formula	symmetry	system	lab value	functional	remark	result
L12 Pt3Sn	Pm-3m	-	-	r2SCAN+rVV10	-	magnetic moment 0.00 μB/atom
Ge: germanium with 2 C added and 3 Ge removed, structure eacf4d	-	-	-	r²SCAN	-	energy from the start -0.21 eV
copper zinc sulfide CuZnS2	P3m1, No. 156	(0001) facet	-	r²SCAN	-	surface energy 0.43 J/m2
mercury telluride Hg3Te2	P-3m1, No. 164	(10-10) facet	-	r²SCAN	perhaps lowered by a distortion	surface energy 0.09 J/m2
MoRuAs2	P21/m	-	-	r²SCAN	-	volume 15.8 Å³/atom
K3SbSe4	R3c, No. 161	-	volume = 31.74 Å³/atom (diffraction)	r2SCAN+rVV10	-	volume 31.4 Å³/atom
SrLaSe3	P21/c	(100) surface	-	r2SCAN+rVV10	-	surface energy 0.50 J/m2
calcium nickel aluminum silicide CaNiAl4Si2	P-3m1, No. 164	(10-10) facet, no spin	-	r²SCAN	-	work function 4.26 eV
V8Pt	I4/mmm	-	-	GGA-PBE	-	formation energy -0.20 eV/atom
NaLi3I4	Pm-3m	-	-	HSE06	-	magnetic moment 0.00 μB/atom
sodium yttrium titanium oxide NaYTiO4	P4/nmm, No. 129	-	-	r2SCAN+rVV10	-	formation energy -3.29 eV/atom
Ti2Ir intermetallic	I4/mmm, No. 139	(112) facet	-	GGA-PBE	-	surface energy 2.37 J/m2
PaCu4Al8	I4/mmm	-	-	r²SCAN	-	formation energy -0.27 eV/atom
NaLiAgTaS4	I222	(001) surface	-	r2SCAN+rVV10	-	semilocal ionisation energy 6.45 eV; semilocal electron affinity 4.40 eV
ErFNaO4P	C2/m, No. 12	-	-	r²SCAN	4f moments left out	magnetic moment 0.00 μB/atom
CaAlSiH	P3m1	-	-	r²SCAN	-	density 2.29 g/cm³; energy above competing phases 5 meV/atom; cohesive energy 3.64 eV/atom